DFT results

| crystal | symmetry | case | experimental value | method | remark | result |
|---|---|---|---|---|---|---|
| NaLiZnSe2 | P3m1, trigonal | - | - | DFT-HSE06 | - | calculated Eg 2.24 eV |
| Ba2Ca2SbTe2Cl | I4/mmm, tetragonal | - | - | DFT-PBEsol | doubtful | electron effective mass 0.36 m₀ |
| Ga2AlSb2As | Imm2, orthorhombic | - | - | DFT-PBEsol | - | calculated Eg 0.52 eV |
| TaVTi4Ga2 | I4/mmm, tetragonal | (001) biaxial strain, ε = -2% | - | PBEsol+DMFT | - | highest long-lived on-site d-electron moment in the paramagnetic (PM) phase 1.244 Bohr magnetons; largest instantaneous d-electron local moment 2.201 Bohr magnetons; mass enhancement m*/m 1.646 |
| TaRuN | P4/nmm | - | - | PET-OMAD-S (machine-learned potential) | - | ΔEf -0.73 eV per atom |
| SrCdSi | P63/mmc, hexagonal | - | - | optPBE-vdW | - | DOS within ~0.2 eV of EF 0.172 states/eV per atom |
| alpha-germanium telluride | R3m, rhombohedral | uniaxially strained by +1% along [1-100] | unstrained GeTe (Fm-3m): volume 27.16 Å³/atom (diffraction) | DFT-HSE06 | - | volume per atom 27.7 Å^3/atom |
| SrPd2Sn2 | C2/m, monoclinic | - | - | AM05 | - | DOS within ~0.2 eV of EF 0.459 states/eV per atom |
| Na3AgAu2F6 | C2/m, monoclinic | - | - | DFT-HSE06 | doubtful: it includes the strain energy of another functional's geometry | ΔE_mix vs. C2/m NaAgF2 and C2/m NaAuF2 -14.11 meV/atom |
| wurtzite magnesium telluride | P63mc, hexagonal | (0001) biaxial strain, ε = +3% | unstrained MgTe (wurtzite, P63mc): a = 4.54, c = 7.39 Å (298 K), density 3.85 g/cm³ | DFT-r2SCAN | - | unit-cell parameter a 4.710 Å; lattice parameter c 7.269 Å; density 3.612 g/cm^3; nearest-neighbor distance averaged over all atoms 2.811 Å; smallest first-neighbour distance of tellurium 2.811 Å; maximum first-shell bond length around tellurium 2.841 Å |
| TaNbCo4Al6 | I4/mmm, tetragonal | (100) biaxial strain, ε = -0.5% | - | DFT-r2SCAN | - | DOS within ~0.4 eV of EF 0.482 states/eV per atom; strain energy 0.686 meV/atom; mean in-plane stress σ∥ (positive = tensile) -1.661 GPa |
| Sn4Se3S3 | P2/m | - | - | DFT-r2SCAN | doubtful: it includes the strain energy of another functional's geometry | ΔEf -0.41 eV per atom |
| ScPt2Sn | I4/mmm | - | - | r2SCAN+SOC | - | DOS within ~0.2 eV of EF 0.483 states/eV per atom; mean Fermi velocity ⟨vF⟩ 6.024 10⁵ m/s |
| TaAs (tantalum arsenide) | R3m, rhombohedral | - | - | DFT (LDA) | - | volume per atom 17.0 Å^3/atom |
| InAlN2 | P3m1, trigonal | uniaxially strained by +1% along [0001] | - | DFT-PBEsol | - | unit-cell parameter a 3.299 Å; lattice parameter c 5.503 Å; density 5.436 g/cm^3; nearest-neighbor distance averaged over all atoms 1.958 Å; smallest first-neighbour distance of aluminum 1.874 Å; maximum first-shell bond length around aluminum 1.985 Å |
| TaNiB4 | Cmmm | - | - | DFT-r2SCAN | - | ΔEf -0.28 eV per atom |